formula  symmetry  experiment  method  remark  ΔHf [eV atom⁻¹]
VSn3S5Se3  No. 8  -  SevenNet-0 (machine-learned potential)  -  -0.48
RbKSe5  No. 8  -  MACE-MPA-0 (machine-learned potential)  -  -0.59
Ca3Ga3Si2SbO14  No. 150  -  DFT-PBEsol  -  -2.56
Be2ZnSe3  No. 9  -  PET-OMAD-S+D3(BJ) (machine-learned potential)  -  -0.71
Pt2Hg3Se2Te3  No. 12  -  DFT-r2SCAN  -  -0.17
Co2Sn3Pb  No. 42  -  PET-OMat-S (machine-learned potential)  -  0.05
Tl5HF4  No. 12  -  PET-MAD-S 1.6 (machine-learned potential)  -  -1.40
NbFe4Co  No. 216  -  DFT-PBEsol  -  -0.07
delafossite AgAlO2  No. 166  -  RPA@r2SCAN  -  -2.21
Re2Co2Pd2GaAl  No. 115  -  DFT-PBEsol  -  0.02
Bi2Ge3S3Te3  No. 160  -  rVV10  -  -0.21
CsLaOTe  No. 160  -  SevenNet-0 (machine-learned potential)  -  -1.95
Sr2WTiO6  No. 12  -  r2SCAN+rVV10  -  -3.11
HfWO5  No. 6  -  DFT-r2SCAN  -  -2.85
L12 AuCu3  Pm-3m  formation enthalpy -29 kJ/mol (320 K)  rev-vdW-DF2  -  -0.05
HgBH5  No. 15  -  DFT-PBEsol  -  0.17
CSe2  No. 60  -  r2SCAN+rVV10  -  0.69
Cu4Co3IrTe8  No. 166  -  DFT-PBEsol  -  0.08
Nb2VSe4Te2  No. 156  -  rev-vdW-DF2  -  -0.66
rock-salt ZnSe  -  ZnSe (F-43m): formation enthalpy -163 kJ/mol (298 K)  r2SCAN+D3(BJ)  -  -0.54
La2Zn2Cu  No. 12  -  PET-MAD-S 1.6 (machine-learned potential)  doubtful: it relaxed to a cell whose proportions differ from the given one's by over 8%  -0.32
GaLuO3  No. 10  -  AM05  doubtful: it includes the strain energy of another functional's geometry  -2.35
CsGeO6Cl  No. 149  -  DFT-PBEsol  doubtful: two programs disagree under PBEsol  -0.63
In3Ga2As2Sb3  No. 5  -  DFT (LDA)  doubtful: it includes the strain energy of another functional's geometry  -0.15